DFT results

Within a learned potential, on a structure that the potential relaxed and DFT didn't, hexagonal LiHfIr2Sn2 intermetallic (P6_3/mmc) is found to have a MLIP-relaxed volume (no DFT relaxation) of 17.44 Å^3/atom, a ΔE_f with both energy and relaxation from an ML potential instead of DFT of -0.567 eV atom⁻¹ and a MLP-predicted formation energy with respect to competing phases for a structure relaxed by the MLP only, without DFT of 98 meV/atom.
Within rev-vdW-DF2, rhombohedral Ge3AsTe3 (R3m) is found to have an average volume per atom of 26.7 Å^3/atom.
Within r2SCAN, of the electrons alone, at long wavelengths, monoclinic InSi2P (P2_1) is found to have a Δn of 0.059 and a refractive index n of 3.502.
In the lab, BiInS3 (Pnma) shows a band gap of 1.3 eV (film, 500 nm, optical absorption). orthorhombic BiInS3 (bismuth indium sulfide) (Pnma) was studied in HSE06, where its computed energy band gap equals 2.17 eV.
Measurements on Be2SiO4 (R-3) find a density of 2.99 g/cm³ (phenakite, mineral specific gravity). Within r2SCAN, phenacite (Be2SiO4) is found to have a theoretical density of 2.97 g/cm^3, an energy above the convex hull of competing phases of -15 meV/atom and a cohesive energy of 6.39 eV atom⁻¹.
triclinic Bi2FeGaO6 (bismuth iron gallium oxide) (P1) was studied in r2SCAN+U, where its highest longitudinal piezoelectric stress constant equals 3.70 C/m2, its d_33,max equals 55.2 pC/N, its largest shear component of the piezoelectric tensor d_ij equals 118.5 pC/N, its d_h equals 19.2 pC/N and its largest thin-film transverse piezoelectric coefficient e31,f equals 3.75 C/m2.
tetragonal ScZrN2 (scandium zirconium nitride) (I4_1/amd) was studied in r2SCAN, where its rigidity modulus equals 179 GPa and its Young's modulus of elasticity equals 429 GPa.
Within r2SCAN, hexagonal HoRh3B2 (holmium rhodium boride) (P6/mmm) is found to have a theoretical density of 10.56 g/cm^3, an energy above the convex hull of competing phases of -4 meV/atom and a DOS at the Fermi level of 0.36 per eV per atom.
tetragonal BeTe (beryllium telluride) (P4_2/mnm) was studied in r2SCAN, where its average volume per atom equals 23.8 Å^3/atom.
Within r2SCAN+rVV10, monoclinic CsKIn2Sb8 (cesium potassium indium antimonide) (C2) is found to have an average volume per atom of 38.1 Å^3/atom.
ZnPt2S3 (I-4m2) was studied in HSE06, where its net magnetization equals 0.00 μ_B/atom.
Within r2SCAN, static, by perturbation theory, orthorhombic LiSiON (Pca2_1) is found to have a max. static d_eff (all polarizations parallel) of 0.41 pm/V and a static powder d_eff of 0.32 pm/V.
Within ensemble Monte Carlo (on r2SCAN's valleys corrected by HSE06), chalcopyrite BeSiAs2 (bands: hse06, direction: fastest, kelvin: 300, field: 100, length: 50) is found to have an electron peak velocity v_peak of 1.12 10⁷ cm/s, an applied field needed to bring electrons to 90% of their highest drift velocity of 46 kV/cm, an electron drift velocity reduction from E_peak to 2E_peak of 6 %, an electron drift velocity under an applied field of 100 kV/cm of 1.12 10⁷ cm/s, an average electron energy at 100 kV/cm of 0.162 eV and an electron v_avg from x = 0 to 50 nm under an applied field of 100 kV/cm of 1.24 10⁷ cm/s.
Within HSE06, Mg3Sb2Se6 (C2/m) is found to have a computed energy band gap of 1.00 eV.
triclinic FeSb2O(O3)F11 (P1) was studied in r2SCAN+U+rVV10, where its rigidity modulus equals 10 GPa and its Young's modulus of elasticity equals 24 GPa.
Within r2SCAN+DMFT at 600 K with a fixed double counting, tetragonal CaCoGe (calcium cobalt germanide) (P4/nmm) (double counting: fixed, bands: r2scan, kelvin: 600, wavelength: 5000) is found to have a PM-phase bandgap E_g in the DMFT calculation of optical spectra of 0.0 eV, a DMFT reflectance at 5000 nm of 86 %, an absorption coefficient at a wavelength of 5000 nm from dynamical mean-field theory of 26.7 per μm, a DMFT optical spectral weight below 0.5 eV relative to band theory of 89 %, an α_sol (flat surface, DMFT) of 52 % and a T_vis of a 10 nm metal film from DMFT of 40 %.
Within r2SCAN+rVV10, monoclinic Ni2RhIr2 intermetallic (C2/m) is found to have a rigidity modulus of 152 GPa and a Young's modulus of elasticity of 388 GPa.
Within Boltzmann equation in r2SCAN+rVV10, Cs2InGaTe4 (C2/c) (temperature: 300) is found to have a mean κ_lat at room temperature obtained by solving the phonon Boltzmann equation with r2SCAN force constants of 0.26 W/m·K, a smallest eigenvalue of the κ_L tensor at room temperature (r2SCAN-BTE) of 0.18 W/m·K, a κ_ph anisotropy ratio (max/min, 300 K, r2SCAN-BTE) of 1.70, a mean relative phonon linewidth at room temperature (dispersion-corrected r2SCAN) of 6.0 % and an off-diagonal share of the phonon thermal conductivity at room temperature (r2SCAN including dispersion interactions) of 47 %.
hexagonal MgMnGe3O8 (P6_3mc) was studied in r2SCAN+U, where its average volume per atom equals 10.7 Å^3/atom.
Within r2SCAN, orthorhombic Mg2SbN3 (Imm2) is found to have a theoretical density of 4.35 g/cm^3, an energy above the convex hull of competing phases of 46 meV/atom and a cohesive energy of 3.88 eV atom⁻¹.
tetragonal Cd2GeTe4 (I-4) was studied in DD-RSH-CAM with spin-orbit coupling, where its computed E_g^dir − E_g (DD-RSH-CAM) equals 0.00 eV.
Within r2SCAN, orthorhombic Ra2GeO4 (Pnma) is found to have a theoretical density of 7.71 g/cm^3, an energy above the convex hull of competing phases of -74 meV/atom and a cohesive energy of 5.22 eV atom⁻¹.
Within r2SCANh, of the electrons alone, at long wavelengths, Ba2HfTa2O6(BO3)2 (R-3) is found to have a Δn of 0.186 and a refractive index n of 1.842.
Cs2Cd3Te4 (Ibam) (temperature: 300) was studied in HSE06, where its largest eigenvalue of the κ_l tensor at room temperature (HSE06 + BTE) equals 0.41 W/m·K, its mean phonon thermal conductivity κ_ph at room temperature for isotopically pure material (Boltzmann transport, HSE06) equals 0.35 W/m·K, its relative contribution of four-phonon processes to the scattering of heat-carrying modes at room temperature, from the Boltzmann transport equation with HSE06 equals 23.3 %, its phonon MFP at 50% of cumulative κ_L at room temperature from the HSE06 Boltzmann transport equation equals 7.8 nm, its κ_lat (a axis, 300 K, HSE06 BTE) equals 0.41 W/m·K and its κ_L along b at room temperature (BTE, HSE06) equals 0.39 W/m·K.
Measurements on MoS2 (P63/mmc) find a thermal conductivity of 4.75 W/(m K) (along c, 295 K, time-domain thermoreflectance). MoS2 (P63/mmc) (temperature: 300) was studied in r2SCAN+rVV10, where its c-axis lattice thermal conductivity at room temperature from the Boltzmann transport equation with r2SCAN equals 4.29 W/m·K.
Within r2SCAN, monoclinic Rb2BiSbF8 (P2_1) is found to have a net magnetization of 0.00 μ_B/atom.
Within r2SCAN, averaged at 300 K, over all directions, tetragonal ordered Mg0.25Zn0.75Se (I-42m) is found to have a mean hole effective mass m_h* of 0.80 m₀.
Experimentally, As4S4 (P21/c) has a bulk modulus of 10.5 GPa (single crystal, hydrostatic single-crystal X-ray diffraction to 5.4 GPa). tetragonal As4S4 (I-42m) was studied in r2SCAN+rVV10, where its bulk modulus B equals 11 GPa.
Within HSE06, monoclinic Ti2PoO6 (C2) is found to have a static dielectric constant κ of 69.5.
The (20-1) facet of monoclinic Mg4Ni6Ge2O12(AsO4) (Cm) was studied in r2SCAN, where its surface energy γ equals 1.08 J/m².
Li2YZr2N4 (R-3m) was studied in PBEsol, where its net magnetization equals 0.00 μ_B/atom.
Within Boltzmann equation in r2SCAN, stannite Cu2CdSiTe4 (I-42m) (temperature: 300) is found to have a mean κ_lat at room temperature obtained by solving the phonon Boltzmann equation with r2SCAN force constants of 4.95 W/m·K, a smallest eigenvalue of the κ_L tensor at room temperature (r2SCAN-BTE) of 4.28 W/m·K, a κ_ph anisotropy ratio (max/min, 300 K, r2SCAN-BTE) of 1.23, an average phonon broadening relative to mode frequency at room temperature from the BTE with the r2SCAN functional of 1.48 % and a relative coherence contribution to the lattice thermal conductivity at room temperature (BTE, r2SCAN) of 1.90 %.